Calculated properties

With HSE06, we obtain for VWSi4 (space group P4/mmm, no. 123) (remark: doubtful: it includes the strain energy of another functional's geometry) a ΔEf of -0.42 eV atom⁻¹.
With PBEsol, we obtain for Hf6Fe5Ni (space group Immm, no. 71) (remark: without LO-TO splitting) a maximum zone-center phonon frequency (no LO-TO splitting) of 233 cm^-1.
Calculations on platinum substituting for indium (site 2 of 2) in γ-InSe (space group R3m, no. 160) (sublattice concentration 1/14) with DSH (remark: doubtful) yield a calculated max. energy gap near EF of 1.286 eV and a calculated HOMO-LUMO gap of 1.286 eV. In experiments on undoped InSe (γ, R3m), the band gap is 1.25 eV (single crystal, 298 K, PL peak energy, exfoliated multilayer flake about 20 nm thick, photoluminescence).
With r2SCAN+rVV10, we obtain for ruthenium substituting for tellurium in InSiTe3 (space group P-31m, no. 162) (16.7% Ru doping) an average distance from the dopant site to its nearest neighbor of 2.293 Å and a volume change per atom of -16.17 %.
With r2SCAN, we obtain for a neutral molybdenum vacancy in MoIrCo3Ni3 (space group P-4m2, no. 115) (supercell of 32 atoms) an average DOS within approximately ±0.4 eV of the Fermi level of 0.971 states/eV per atom, a spin polarisation in the vicinity of the Fermi level of -23.11 %, a total spin moment ms of the cell of 27.38 μ_B and a maximum spin magnetic moment on a single atom of 1.963 μ_B.
With LDA, we obtain for a RbCuFCl2(100) slab (space group I4/mcm, no. 140) (10.9-Å-thick slab) (remark: doubtful: the k-mesh, or the interpolation on it, may be too coarse) an average DOS within approximately ±0.2 eV of the Fermi level of 0.216 states/eV per atom.
With HLE16, we obtain for the (100) surface of SrCaMgAsSb (space group Cmc21) (9.0 Å film) a calculated minimum direct energy gap of 1.292 eV.
With HSE06, we obtain for a Ba2LaRh(100) slab (space group P4/nmm, no. 129) (6.1-Å-thick slab) a calculated E_gap of 0.00 eV.
Calculations on a neutral barium vacancy in BaCaLa2Rh (space group P4/mmm, no. 123) (supercell of 30 atoms) with WC yield an average DOS within approximately ±0.4 eV of the Fermi level of 1.089 states/eV per atom.
Calculations on Pt5NiGe4 (space group Amm2) with PBEsol yield a Debye temperature (elastic) of 267.7 K.
With PET-OMat-S (machine-learned potential), we obtain for MoMnAs (space group F-43m, no. 216) an atomic volume of 15.0 Å3/atom.
Calculations on Fe5Rh3 (space group Im-3m, no. 229) with LDA yield an average DOS within approximately ±0.4 eV of the Fermi level of 1.042 states/eV per atom, a spin polarisation in the vicinity of the Fermi level of -34.18 %, an isotropic shear modulus μ (Hill approximation) of 94.08 GPa, an aggregate Young's modulus Y (VRH) of 247.8 GPa, a C11 of 302.9 GPa and a C12 of 187.5 GPa.
Calculations on a (001) thin film of TiNiAl2 (≈12-Å-thick layer, indices in the ordered crystal's lattice basis) with optB86b-vdW yield an average DOS within approximately ±0.2 eV of the Fermi level of 0.792 states/eV per atom.
With rVV10, we obtain for a neutral oxygen vacancy in HgO (space group C2/c, no. 15) (supercell of 36 atoms) a calculated max. energy gap near EF of 1.270 eV and a calculated HOMO-LUMO gap of 1.270 eV. Experiment gives undoped HgO (Pnma) a band gap of 1.9 eV (powder).
Calculations on a neutral interstitial lithium atom in SiGe (space group Pmmn, no. 59) (32-atom supercell, Ge-rich conditions) with vdW-DF-C09 (remark: doubtful: it includes the strain energy of another functional's geometry) yield a formation energy E_f of 0.16 eV.
Calculations on a TiIrGe(001) slab (space group Pnma, no. 62) (3.7-Å-thick slab) with mBEEF yield a calculated E_gap of 0.00 eV. As measured, bulk TiIrGe (Pnma) has a band gap of 0 eV (a metal, no gap).
With r2SCAN+rVV10, we obtain for mercury substituting for gallium (site 5 of 5) in InGa5As3Sb3 (space group Pm, no. 6) (sublattice concentration 1/10) a calculated HOMO-LUMO gap of 0.000 eV.
With HSE06, we obtain for MgCdZn2O4 (space group P-42m) a calculated max. energy gap near EF of 2.420 eV and a calculated HOMO-LUMO gap of 2.420 eV.
With MACE-MPA-0 (machine-learned potential), we obtain for a La2Ni2Zn(100) slab (space group Immm, no. 71) (8.6-Å-thick slab) a surface energy of 0.94 J/m^2.
With PET-OMAD-S (machine-learned potential), we obtain for a BaSr2Zn(110) slab (space group P4mm, no. 99) (5.7-Å-thick slab) a surface energy of 0.31 J/m^2.
With rMS-RPBEl, we obtain for Nb4ZnSi (space group P4/mcc, no. 124) an average DOS within approximately ±0.4 eV of the Fermi level of 0.702 states/eV per atom.
Calculations on PdNb2Te5Se (space group Cm, no. 8) with HISS yield an average DOS within approximately ±0.4 eV of the Fermi level of 0.158 states/eV per atom.
Calculations on an Au3In4Bi3(11-20) slab (space group P3m1, no. 156) (6.7-Å-thick slab) with r2SCAN (remark: doubtful) yield an average DOS within approximately ±0.2 eV of the Fermi level of 0.241 states/eV per atom.
Calculations on a neutral oxygen vacancy in Mn2O3 (space group Ia-3, no. 206) (supercell of 40 atoms) with r2SCAN yield a calculated HOMO-LUMO gap of 0.028 eV.
With r2SCAN0, we obtain for selenium substituting for chlorine in CsYSnCl6 (space group P312, no. 149) (5.56% Se doping) a calculated max. energy gap near EF of 2.521 eV, a calculated HOMO-LUMO gap of 2.132 eV, a total spin moment ms of the cell of 1 μ_B and a maximum spin magnetic moment on a single atom of 0.264 μ_B.
Calculations on a Pb2CdSnTe4(11-20) slab (space group R3m, no. 160) (11.2-Å-thick slab) with HSE06 yield a calculated E_gap of 1.08 eV.
With r2SCAN+rVV10, we obtain for Pt substituting for Ir in La2Ir3Ga (space group R-3m) (1 in 12) a substitution energy E_sub of -0.66 eV.
With PBEsol, we obtain for the (110) surface of Sc5Co (space group C2/m) (12.4 Å film) an electron work function of 2.95 eV.
With MVS, we obtain for Zn2Al3 (space group P-3m1, no. 164) an average DOS within approximately ±0.4 eV of the Fermi level of 0.335 states/eV per atom.
With r2SCAN, we obtain for Mg4Pd2Ag3 (space group P-3m1, no. 164) a lattice parameter along the a axis of 4.542 Å and a length of lattice vector c of 8.529 Å.
With r2SCAN, we obtain for a La3IrNi2Sn3(10-10) slab (space group P-62m, no. 189) (12.8-Å-thick slab) a mean nearest-neighbour distance of 2.792 Å, a geometric slab thickness excluding atomic radii of 11.49 Å and a minimum interatomic distance of 2.628 Å.
Calculations on Sb substituting for S (site 2 of 2) in MnCr2GeS6 (space group R3) (1 in 18) with r2SCAN yield a maximum spin magnetic moment on a single atom of 4.292 μ_B.